{"compound": "plumbous fluoride (PbF2)", "space_group": "Immm, orthorhombic", "system": "Cu atom occupying a Pb lattice site, (110)-oriented, in-plane biaxial strain of +1.6%, 1 of 8 sites doped", "method": "DFT-r2SCAN", "maximum site-projected spin moment [Bohr magnetons]": 0.778}
{"compound": "NbVSn2O8", "space_group": "Immm", "method": "HSEsol", "maximum site-projected spin moment [Bohr magnetons]": 1.844}
{"compound": "ordered TiCl1.5Br1.5", "system": "isolated sheet", "method": "DFT-PBE", "maximum site-projected spin moment [Bohr magnetons]": 0.794}
{"compound": "CoFe", "space_group": "R-3m, rhombohedral", "method": "DFT-PBEsol", "maximum site-projected spin moment [Bohr magnetons]": 2.814, "measured": "CoFe (CuZn type, Pm-3m): ordered moment = 3 μB (for Fe, ordered state)"}
{"compound": "tungsten(IV) sulfide (WS2)", "system": "vanadium atom occupying a W lattice site in a sheet, with 14.3% vanadium", "method": "DFT-HSE06", "maximum site-projected spin moment [Bohr magnetons]": 0.733}
{"compound": "manganese thiophosphate (MnPS3)", "space_group": "C2/m, monoclinic", "method": "rev-vdW-DF2", "remark": "not the ground state", "maximum site-projected spin moment [Bohr magnetons]": 4.210, "measured": "ordered moment = 4.43 μB (monoclinic layered, antiferromagnetic, for Mn, neutron powder diffraction)"}
{"compound": "CsRbPdCl6", "space_group": "F-43m, cubic", "system": "neutral Rb monovacancy, simulation box of 36 atoms", "method": "DFT (LDA)", "maximum site-projected spin moment [Bohr magnetons]": 0.048}
{"compound": "BaCo2As2", "space_group": "I4/mmm, tetragonal", "system": "(101)-oriented surface, slab thickness = 7.4 Å", "method": "PW91", "maximum site-projected spin moment [Bohr magnetons]": 0.004}
{"compound": "CrOCl", "space_group": "Pmmn", "method": "LDA+U", "maximum site-projected spin moment [Bohr magnetons]": 3.016}
{"compound": "Pb2ZrTiO6", "space_group": "Pmm2", "system": "F substituting for O (next to 2 Ti), 1 in 24", "method": "DFT-r2SCAN", "maximum site-projected spin moment [Bohr magnetons]": 0.211}
{"compound": "VNiSi", "space_group": "F-43m, cubic", "system": "(110)-oriented surface, slab thickness = 3.8 Å", "method": "DFT-PBEsol", "maximum site-projected spin moment [Bohr magnetons]": 0.766}
{"compound": "CrFeO3", "space_group": "R-3, rhombohedral", "method": "DFT-PBEsol", "maximum site-projected spin moment [Bohr magnetons]": 3.461}
{"compound": "CoS2", "space_group": "Pa-3", "system": "(001) surface, 5.4 Å film", "method": "DFT-PBE", "maximum site-projected spin moment [Bohr magnetons]": 0.800}
{"compound": "CaMgC4", "space_group": "Cm", "system": "neutral C vacancy (site 4 of 4), 24-atom cell", "method": "DFT-PBE", "remark": "doubtful", "maximum site-projected spin moment [Bohr magnetons]": 0.465}
{"compound": "ordered Cs0.5Rb0.5Cl0.75Br0.25", "space_group": "Pmm2, orthorhombic", "system": "Te atom occupying a Cl lattice site (next to 4 Br, 2 Cl, 4 Cs and 4 Rb), 8.33% Te doping, +0.8% biaxial strain in the (100) plane ({110} in the parent tetragonal cell)", "method": "DFT-PBE", "remark": "doubtful", "maximum site-projected spin moment [Bohr magnetons]": 0.668}
{"compound": "ordered Hf0.25Zr0.75O2", "space_group": "Pmm2, orthorhombic", "system": "N atom occupying an O lattice site (site 5 of 6), 1/16 substitution", "method": "DFT-PBEsol", "remark": "doubtful", "maximum site-projected spin moment [Bohr magnetons]": 0.426}
{"compound": "MnC2O6", "space_group": "P2_1/c, monoclinic", "system": "isolated sheet, 1-layer", "method": "LDA+U", "maximum site-projected spin moment [Bohr magnetons]": 3.235}
{"compound": "TaVO4", "space_group": "Cmmm", "system": "(100) surface, 9.8 Å film", "method": "DFT-PBEsol", "remark": "doubtful: differences from other cells or methods may come from unequal k-meshes, smearings or other settings", "maximum site-projected spin moment [Bohr magnetons]": 1.532}
{"compound": "ordered Ge1.5Si1.5N4", "space_group": "P31c, trigonal", "system": "neutral Si monovacancy, simulation box of 28 atoms", "method": "DFT-r2SCAN", "remark": "doubtful", "maximum site-projected spin moment [Bohr magnetons]": 0.720}
{"compound": "NaBiF2Br2", "space_group": "P4mm, tetragonal", "system": "neutral Na monovacancy, biaxially strained by +2% in the (001) plane, cell of 24 atoms", "method": "DFT-PBE", "maximum site-projected spin moment [Bohr magnetons]": 0.129}
{"compound": "corundum-type chromium sesquioxide", "method": "PBEsol+U", "maximum site-projected spin moment [Bohr magnetons]": 2.847, "measured": "ordered moment = 2.48 μB (for Cr, spherical neutron polarimetry)"}
{"compound": "CuAlCr4S8", "space_group": "I-4m2, tetragonal", "method": "RPBE", "maximum site-projected spin moment [Bohr magnetons]": 2.749, "measured": "CuAlCr4S8 (orthorhombic distorted breathing pyrochlore, Imm2): ordered moment = 2.2 μB (for Cr, 2 K, powder neutron diffraction)"}
{"compound": "Na6MnCl8", "space_group": "Fm-3m, cubic", "method": "DFT-HSE06", "maximum site-projected spin moment [Bohr magnetons]": 4.487}
{"compound": "NaCrSe2", "space_group": "R-3m, rhombohedral", "system": "(11-20)-oriented surface, slab thickness = 3.8 Å", "method": "DFT-PBE", "maximum site-projected spin moment [Bohr magnetons]": 2.812}